First-principles data

Within anisotropic Eliashberg theory in r2SCAN, C3ScW2 (P63/mmc) is found to have a Tc within anisotropic Migdal-Eliashberg theory at the r2SCAN level of 11.0 K.
Ca2CoO6Te (P21/c) was studied in r2SCAN+U, where its maximum local moment m_max equals 2.62 μB, its magnetisation μ_0M equals 0.00 T and its energy change from FM to the most stable non-FM ordering equals -7 meV per magnetic atom. When it is measured, the ordered moment is 2.37 μB (for Co, 2.2 K, neutron powder diffraction).
BeGeN2 (Pmc21) was studied in r2SCAN+rVV10, where its calculated band gap equals 3.91 eV. Experiment gives BeGeN2 (Pmc21) a band gap of 4.9 eV (powder, diffuse reflectance).
Within r²SCAN, LiMgPdSn-type CoFeMnSi is found to have a formation energy from the elements of -0.31 eV/atom.
Within r2SCAN+U, columbite-type nickel metavanadate (remark: without LO-TO splitting) is found to have an ω_max(Γ) of 902 cm-1.
orthorhombic MgSiN2 (Pna21) was studied in r²SCAN, where its r2SCAN electronic dielectric constant equals 4.07.
Within r²SCAN, a (3-1-21)-oriented aluminum perrhenate surface (R3) (remark: perhaps lowered by a distortion) is found to have a surface energy of 0.38 J m⁻².
Within r²SCAN, Ca2In3Te8Y3 (R-3m) is found to have a volume per atom of 33.7 Å3/atom.
Within HSE06, Ba5Ga6O14 (Cmc21) is found to have a calculated band gap of 4.57 eV.
Within r²SCAN, Ca7ZrIrZn (P4/nmm) is found to have an average interband ε_2 from 800 to 2500 nm of 18.6, an average 700–1350 nm optical absorption per particle volume for a small spherical nanoparticle in water of 8.1 μm² per μm³ and an average 400–700 nm optical absorption per particle volume for a small spherical nanoparticle in water of 51.3 μm² per μm³.
Mo3N4Ta3 (Amm2) was studied in PBEsol, where its formation energy from the elements equals -0.89 eV/atom.
GaHfNbO6 (Pc) was studied in r2SCAN with the gap of HSE06, with independent particles, where its k_film(193 nm) equals 0.96 and its n_film(193 nm) equals 2.59.
Cl8InP (I-4) (gap: G0W0) was studied in G₀W₀@r2SCAN, where its minimum vertical gap from one-shot GW before the excitonic correction equals 6.59 eV.
Ca5CuO6 (C2/m) was studied in r2SCAN+U with the gap of HSE06, with independent particles, where its k_film(193 nm) equals 0.15 and its n_film(193 nm) equals 2.28.
Within perturbation theory (r2SCAN), Mo2OsTe4 (P-1) (temperature: 600, bands: hse06, carriers: holes, doping: 19) is found to have an ion-clamped dielectric constant passed to AMSET of 17.8.
O12V2W3 (Pbcn) was studied in r2SCAN+U, where its maximum local moment m_max equals 1.49 μB, its magnetisation μ_0M equals 0.00 T and its energy change from FM to the most stable non-FM ordering equals -1 meV per magnetic atom.